Calculated properties

Crystal & Space group & Functional & Cell volume per atom [Å3/atom] & expt. \\
\hline
HfSe4Sn & No. 74 & DFT (PBE) & 27.5 & - \\
AlGa4InSb6 & No. 6 & SevenNet-0 (machine-learned potential) & 31.2 & - \\
AlGaSb2 & No. 115 & DFT (PBEsol) & 28.9 & - \\
lautite (AsCuS) & - & r2SCAN meta-GGA & 19.3 & volume = 19.37 Å³/atom (diffraction) \\
As2Fe2K & No. 139 & DFT (PBE) & 19.9 & - \\
corundum-type In2O3 & - & SevenNet-0+D3(BJ) (machine-learned potential) & 13.1 & volume = 12.61 Å³/atom (diffraction) \\
NiPdSi2 & No. 31 & PET-OMat-S (machine-learned potential) & 13.6 & - \\
Hf2VRe3 & P63/mmc & SevenNet-l3i5 (machine-learned potential) & 17.2 & - \\
GeSn & No. 216 & DFT (PBE) & 29.9 & - \\
AlSiY & No. 63 & PET-OMat-S (machine-learned potential) & 19.7 & volume = 19.57 Å³/atom (diffraction) \\
As3Ga4Sb & No. 25 & DFT (PBEsol) & 24.1 & - \\
Cd8Se5Te3 & No. 8 & DFT (PBE) & 32.1 & - \\